- Ga3Rh4La2 (Cmce): r2SCAN meta-GGA volume per atom 18.2 Å³/atom
- Ga4GeSb2Se (I-42m): r2SCAN+rVV10 volume per atom 26.0 Å³/atom
- CdIn2Se4 (P-3m1): HSE06+D3 volume per atom 26.6 Å³/atom
- Ca3B2O6 (Pnnm): r2SCAN meta-GGA volume per atom 12.4 Å³/atom [measured: Ca3B2O6 (R-3c): volume = 11.59 Å³/atom (diffraction)]
- Al10Fe2Th (Cmcm): r2SCAN meta-GGA volume per atom 15.7 Å³/atom
- La3SiN (Pnma): r2SCAN meta-GGA volume per atom 25.3 Å³/atom
- Ga2Ca3Ge4O14 (C2): r2SCAN meta-GGA volume per atom 12.2 Å³/atom
- Ti2Sr5N6 (C2/c): r2SCAN+rVV10 volume per atom 18.2 Å³/atom
- Pa2Pb2O7 (Cmmm): HSE06 hybrid DFT volume per atom 15.4 Å³/atom
- Rh6BaSi4 (P-6m2): r2SCAN meta-GGA volume per atom 15.1 Å³/atom
- EuMnSbF (P4/nmm): r2SCAN meta-GGA volume per atom 21.4 Å³/atom [measured: volume = 21.93 Å³/atom (293 K, diffraction)]
- CsCl-type AlOs: r2SCAN meta-GGA volume per atom 13.5 Å³/atom
- Cd4TeS3 (R3m): r2SCAN meta-GGA volume per atom 27.6 Å³/atom
- PbMgCa (Pnma): r2SCAN+rVV10 volume per atom 27.4 Å³/atom
- Mn2BaO4 (Pbcm): r2SCAN+U volume per atom 13.3 Å³/atom
- SnTi2N (P6_3/mmc): r2SCAN meta-GGA volume per atom 14.6 Å³/atom